Computed values

compound; space group; system; method; remark; result; expt.
Ba₂In₃Mg; Cm; -; HSE12s+SOC; -; computed band gap 0.00 eV; -
Au₃PdSc₂; P4mm; -; PBEsol; -; volume 17.5 Å³ per atom; -
KO₃Ru; P2₁/m; -; r²SCAN; -; net magnetic moment 0.20 μB per atom; -
Ga₃Hf₂Zr; Cmmm; -; r2SCAN+SOC; -; volume 18.2 Å³ per atom; -
BaO₃Zr; Imma; -; HSE06; -; computed band gap 4.75 eV; BaO3Zr (cubic perovskite, Pm-3m): band gap 5.33 eV
Zr2N; P-3m1; -; TM; -; formation energy -1.30 eV per atom; -
AuCu₂S₄Sb; I4̄2m; +2% uniaxial strain along [001]; PBEsol+D3; -; density of states within about 0.2 eV of the Fermi level 0.175 states/eV per atom; -
CTi₂Zr; P6₃/mmc; -; PET-OMAD-S (machine-learned potential); -; bulk modulus 115 GPa; -
K2HgSnSSe3; Cm; -; r2SCANh; -; computed smallest direct gap 1.669 eV; -
MgO₆Ta₂; P4₂/mnm; -1.6% uniaxial strain along [110]; MACE-MPA-0+D3(BJ) (machine-learned potential); -; volume 11.4 Å³ per atom; unstrained MgO6Ta2 (P42/mnm): volume 11.38 Å³/atom (diffraction)
MoWSe2Te2; P-6m2; -; rVV10+SOC; -; mean electron effective mass 0.57 electron masses; -
Al₂Se₄Te; I4/m; -1% biaxial strain in the (001) plane; HSE06; -; computed band gap 2.24 eV; -
MnCuP4; P2/m; -; HSE06; -; "density of states within about 0.2 eV of the Fermi level 0.272 states/eV per atom; shear modulus (Hill average) 73.69 GPa; Young's modulus (Hill average) 190.3 GPa; Poisson's ratio (Hill average) 0.291; longitudinal speed of sound in a polycrystal 7.089 km/s; transverse speed of sound in a polycrystal 3.846 km/s"; -
IO₄Sc₂Tm; P4/mmm; -; PBEsol; -; "density 6.022 g/cm³; mean distance to the nearest neighbour 2.245 Å; lattice constant a 3.752 Å; lattice constant c 8.812 Å; mean distance from the Sc site to its 4 nearest neighbours 2.024 Å"; -
ordered Ge₀.₅Si₂.₅C; P3m1; -; HSE06; -; volume 15.0 Å³ per atom; -
HfO₄Pt; I4₁md; on the lattice of GePtO4; PBEsol; -; lowest optical phonon at the zone centre (negative if imaginary) -191.9 cm⁻¹; -
PtTe5; Cmmm; -; r2SCAN+rVV10; -; lowest optical phonon at the zone centre (negative if imaginary) 40.26 cm⁻¹; -
Cd₃Hg₂MgS₃Te₃; P31m; -; r²SCAN; -; "density 5.757 g/cm³; mean distance to the nearest neighbour 2.604 Å; lattice constant a 7.583 Å; lattice constant c 7.193 Å; mean distance from Mg to its 4 nearest neighbours 2.655 Å; mean distance from Hg to its 4 nearest neighbours 2.737 Å"; -
AsMg₂Na₂P; P4mm; -; HSE06; -; computed band gap 2.10 eV; -
Mo₅Ta; P2/m; -; WC; -; density of states within about 0.2 eV of the Fermi level 0.503 states/eV per atom; -
AlGeMn₂; I4mm; +1% uniaxial strain along [110]; PBEsol; -; lowest optical phonon at the zone centre (negative if imaginary) 110.5 cm⁻¹; -
Ag₄CsKRb₂Se₄; C2/m; -; r²SCAN; -; volume 30.0 Å³ per atom; -
HfSe₃TeW; P3m1; -; OFR2; -; density of states within about 0.4 eV of the Fermi level 0.336 states/eV per atom; -
HfPt5Al; P4/mmm; -; PBEsol; -; volume 15.9 Å³ per atom; -
Pt₂RhSc; P4/mmm; -1% uniaxial strain along [100]; PET-OMat-S (machine-learned potential); -; lowest optical phonon at the zone centre (negative if imaginary) 116.5 cm⁻¹; -
ScNiCoIn; F-43m; on the lattice of ScIrCoIn; GAM; without LO-TO splitting; highest zone-center phonon frequency 255 cm⁻¹; -
Ta2CoAl3; R-3m; at 2.5 GPa; r2SCAN+rVV10; -; density of states within about 0.2 eV of the Fermi level 0.740 states/eV per atom; -
Au₂CoO₂S₂Sr₂; I4/mmm; -; PBEsol+SOC; -; "density of states within about 0.2 eV of the Fermi level 0.431 states/eV per atom; largest spin moment on one atom 1.954 μB; largest orbital moment on one atom, in size 0.102 μB"; -
CdHg₂S₄Zn; I4̄2m; -; PBEsol; -; formation energy -0.46 eV per atom; -
monoclinic HfO2; P21/c; +3% uniaxial strain along [001]; r²SCAN; -; "energy relative to the unstrained cell 7.186 meV/atom; uniaxial stress, positive in tension 7.480 GPa"; -
BrCs₂HfI₅; I4mm; -; TASK; -; computed band gap 3.19 eV; -
B₂NNi₂Sr; I4/mmm; on the lattice of SrRh2B2N; HSE06; -; density of states within about 0.2 eV of the Fermi level 0.376 states/eV per atom; -